First-principles data

Within DFT-r2SCAN, Pr2O2Te [I4/mmm] (temperature: 300) is found to have a highest principal lattice thermal conductivity (LTC) at 300 K from an r2SCAN phonon BTE calculation of 9.37 W/(m·K), a directionally averaged lattice thermal conductivity κl at 300 K for a monoisotopic composition (Peierls–Boltzmann equation, r2SCAN) of 7.46 W/(m·K), a four-phonon contribution to the total scattering rate of heat-carrying phonons at 300 K (BTE, r2SCAN) of 15 % and a MFP below which phonons contribute 50% of κ_lat at 300 K (r²SCAN, BTE) of 16.8 nm.

D022 Pt3Ta was studied in DFT-PBEsol, where its phonon-limited resistivity along the most conductive direction at 300 K equals 9.68 μΩ-cm, its electrical resistivity anisotropy ratio (max/min) equals 1.47, its resistivity due to phonon scattering at 77 K, calculated with Ziman's formula equals 2.15 μΩ-cm, its phonon-limited (1/ρ)(dρ/dT) at T = 300 K equals 0.35 % per K, its Drude transport lifetime τtr at T = 300 K equals 19.1 fs and its PBEsol plasma energy equals 4.57 eV.

chalcopyrite AgGaS2 [I-42d] (temperature: 300) was studied in DFT-r2SCAN, where its highest principal lattice thermal conductivity (LTC) at 300 K from an r2SCAN phonon BTE calculation equals 1.10 W/(m·K), its κ_lat along the lowest-conductivity axis (T = 300 K, BTE, r²SCAN) equals 0.94 W/(m·K), its lattice thermal conductivity anisotropy ratio κ_max/κ_min at 300 K (BTE, r2SCAN) equals 1.18, its directionally averaged lattice thermal conductivity κl at 300 K for a monoisotopic composition (Peierls–Boltzmann equation, r2SCAN) equals 1.05 W/(m·K), its mean relative phonon linewidth at 300 K (r2SCAN) equals 3.6 % and its wave-like tunneling fraction of the lattice thermal conductivity at 300 K calculated with r2SCAN equals 11 %.

Within DFT-r2SCAN, GaLi [Fd-3m] is found to have a ΔEf of -0.36 eV/atom. In the lab, GaLi (Fd-3m) shows a formation enthalpy of -69 kJ/mol (by direct reaction calorimetry).

Co2NiTeO6 [R-3] was studied in r2SCAN+U, where its atomic volume equals 10.9 Å³/atom.

Within DFT-HSE06, SiTe2 [I-42d] is found to have a calculated band gap Eg of 1.55 eV.

Within TASK, Ge2P2S6 [P21/c] is found to have a calculated offset of the lowest direct gap above the band gap from the TASK meta-GGA of 0.22 eV.

MgCu2-type SrAl2 [Fd-3m] was studied in DFT-r2SCAN, where its atomic volume equals 23.5 Å³/atom.

AlRhMgLi [F-43m] was studied in DFT-r2SCAN, where its r2SCAN square-wire resistivity ρ (w = 8 nm, T = 300 K) equals 20.3 μΩ-cm.

Within DFT-r2SCAN, BeInGaF4 [Pnma] is found to have an atomic volume of 16.5 Å³/atom.

Within r2SCAN, from the Fermi surface, BaAg2CuTe3 [C2/m] is found to have an average plasma frequency ωp of 3.33 eV.

Within DFT (LDA), OsNaCl6 [R-3] is found to have a TD-DFT optical penetration depth δp at λ = 30.4 nm of 90.6 nm, a TD-DFT optical penetration depth δp at λ = 58.4 nm of 9.9 nm, a reflectance at a wavelength of 30.4 nm from time-dependent density functional theory of 0.31 %, a reflectance at a wavelength of 58.4 nm from time-dependent density functional theory of 10.1 % and a ratio of the absorption depth at 30.4 nm to that at 58.4 nm of 9.2.

CsGaF3 [P-3m1] was studied in DFT-r2SCAN, where its magnetization M equals 0.00 μ_B/atom.

Zn2CdNi3 [P4/mmm] was studied in DFT-r2SCAN, where its ΔEf equals -0.14 eV/atom.

TiZr3N4 [R-3m] was studied in DFT-r2SCAN, where its magnetization M equals 0.00 μ_B/atom.

Sr2C7P [P-1] (wavelength: 633, thickness: 10) was studied in r2SCAN, from the optical spectrum, where its ωp,intra equals 3.31 eV.

Within DFT-HSE06, CaSr2F6 [Immm] is found to have a calculated Eg (direct) of 9.16 eV.

W3Mg2O8 [P63mc] was studied in DFT-r2SCAN, where its atomic volume equals 11.0 Å³/atom.

Within DFT-PBEsol, Li2Ge4Sb3 [R-3m] is found to have a ΔEf of -0.01 eV/atom.

Within BEEF-vdW, Ta4N5 [I4/m] (compare: mixture) is found to have a BEEF-vdW formation energy of -0.998 eV/atom, a BEEF-vdW ensemble spread in E_form of 0.218 eV/atom, a spread of ΔE = E − E(competing-phase mixture) of 34 meV/atom and a fraction of the ensemble in which it is lower in energy than the mixture of competing phases of 12 %.

Within DFT-r2SCAN, Al5CoTi [P4/mmm] is found to have a density ρ of 3.81 g/cm^3, an energy relative to competing phases of 14 meV/atom, an atomisation energy per atom of 4.34 eV/atom and a Fermi-level density of states of 0.34 per eV per atom.

NaBiTi2O6 [Pmc21] was studied in DFT-r2SCAN, where its atomic volume equals 11.6 Å³/atom.

Within r2SCAN+rVV10, AgScS2 [Pbcn] is found to have a density ρ of 4.80 g/cm^3 and an atomisation energy per atom of 4.75 eV/atom.

Within DFT-r2SCAN, HfMgF6 [R-3] is found to have a high-frequency relative permittivity of 2.09.

Within PBEsol with the coupling to phonons, half-Heusler RuZrSb is found to have a linear specific heat coefficient of 17.34 mJ/(mol K²).

LiLaSb2 [P4/nmm] was studied in DFT-r2SCAN, where its frequency of the lowest Γ-point optical mode equals -72 1/cm and its frequency of the highest optical mode at q = 0 neglecting LO–TO splitting equals 354 1/cm.

Within DFT-r2SCAN, BaLaCuS3 [P21/m] is found to have a density ρ of 4.56 g/cm^3, an energy relative to competing phases of 37 meV/atom and an atomisation energy per atom of 5.08 eV/atom.

chalcopyrite FeCuS2 was studied in r2SCAN+rVV10, where its calculated band gap Eg equals 0.47 eV. In experiments on it, the band gap is 0.53 eV (chalcopyrite).

Ti2ScNaO6 [Pm] was studied in DFT-r2SCAN, where its density ρ equals 4.14 g/cm^3, its energy relative to competing phases equals 10 meV/atom and its atomisation energy per atom equals 6.42 eV/atom.

SrBaNH [R3m] was studied in DFT-r2SCAN, where its ΔEf equals -0.67 eV/atom.

Within r2SCAN+rVV10, Sn2Cs2O3 [I4/mmm] (spin-unpolarized) is found to have an atomic volume of 25.5 Å³/atom. Experiment gives Sn2Cs2O3 (Pnma) a volume of 26.63 Å³/atom (diffraction).

Within PBEsol, for the best-conducting or the mean polarisation, SrCdTl2 [P4/mmm] (wavelength: 532, thickness: 10) is found to have an energy of the lowest-lying plasmon mode for the most conducting or the mean polarization of 9.49 eV.